{"formula": "ScInN2", "sg": "P4/mmm", "xc": "GGA-PBEsol", "volume [Å³/atom]": 11.9}
{"formula": "AlCu", "sg": "P4/mmm", "case": "+1.5% biaxial strain in the (001) plane", "xc": "MACE-MPA-0 (machine-learned potential)", "volume [Å³/atom]": 13.4, "measured": "unstrained AlCu (C2/m): volume = 14.03 Å³/atom (diffraction)"}
{"formula": "Hf2TiNbN4", "sg": "Cmmm", "case": "+0.5% biaxial strain in the (001) plane", "xc": "GGA-PBEsol", "volume [Å³/atom]": 10.7}
{"formula": "GaAlAsSb", "sg": "R3m, No. 160", "xc": "PET-OMAD-S (machine-learned potential)", "volume [Å³/atom]": 25.9}